First-principles data

HISS predicts that tetragonal V7Mo in I4/mmm has a volume of 13.1 Å³ per atom. r²SCAN+D3(BJ) predicts that monoclinic ZrNbN2 in C2/m has a volume of 11.3 Å³ per atom. PET-OMat-S (machine-learned potential) predicts that orthorhombic Zr2AuGa in Cmmm has a volume of 19.4 Å³ per atom. PET-OMAD-S (machine-learned potential) predicts that RuIn2 in Fddd has a volume of 18.0 Å³ per atom. PET-MAD-S 1.6+D3(BJ) (machine-learned potential) predicts that trigonal TeAsBr in P3m1 has a volume of 28.9 Å³ per atom. PET-MAD-S 1.6 (machine-learned potential) predicts that tetragonal ordered Cs0.5Rb0.5SrP in P4mm has a volume of 38.2 Å³ per atom. PET-OMAD-S (machine-learned potential) gives tetragonal HfTaMo2 in P4/mmm a volume of 17.0 Å³ per atom. When KNaSe (Pnma) is measured, the volume is 28.00 Å³/atom (diffraction). MACE-MPA-0 (machine-learned potential) gives tetragonal KNaSe in P4/nmm a volume of 29.5 Å³ per atom. Measurements on FeCr2S4 (Fd-3m) find a volume of 17.83 Å³/atom (diffraction). PET-OMat-S (machine-learned potential) gives monoclinic iron chromium sulfide (FeCr2S4) in C2/m a volume of 14.4 Å³ per atom. r²SCAN+SOC predicts that MoTiSiGe3 in C2 (-0.75% biaxial strain in the (010) plane) has a volume of 14.9 Å³ per atom. In experiments on unstrained GaP (F-43m), the volume is 20.24 Å³/atom (diffraction). GGA-PBEsol predicts that wurtzite gallium phosphide (biaxially strained by +3.6% in the (10-10) plane) has a volume of 21.1 Å³ per atom. PET-OMat-S (machine-learned potential) predicts that RuSi in F-43m has a volume of 18.8 Å³ per atom. HISS gives tetragonal Ta2NbC2Si in I4mm a volume of 13.8 Å³ per atom. MS-B86bl gives tetragonal Sr2PtZn in P4/mmm a volume of 27.7 Å³ per atom. OFR2 gives monoclinic K2TlGaSe6 in Cm a volume of 28.1 Å³ per atom. As measured, unstrained ZnO (P63mc) has a volume of 11.80 Å³/atom (diffraction). PET-OMAD-S (machine-learned potential) gives B1 zinc oxide (biaxially strained by +1.5% in the (110) plane) a volume of 9.9 Å³ per atom. GGA-PBEsol predicts that hexagonal CsNaTe in P-6m2 has a volume of 41.5 Å³ per atom. r²SCAN predicts that cubic AgCuSb in F-43m has a volume of 19.5 Å³ per atom. r²SCAN gives tetragonal BaAgSn3 in I4mm a volume of 29.0 Å³ per atom. GGA-PBEsol predicts that MgZr2C in R3m has a volume of 18.6 Å³ per atom. r²SCAN gives Lu2SiSe in P4/mmm a volume of 22.6 Å³ per atom. Measurements on InN (P63mc) find a volume of 15.39 Å³/atom (diffraction). BEEF-vdW predicts that wurtzite indium nitride in P63mc has a volume of 16.3 Å³ per atom. MACE-MPA-0 (machine-learned potential) predicts that SrPtO3 in Imma (-1% biaxial strain in the (100) plane) has a volume of 13.0 Å³ per atom. GGA-PBEsol predicts that tetragonal PdAl2Se4 in I-42m has a volume of 22.9 Å³ per atom.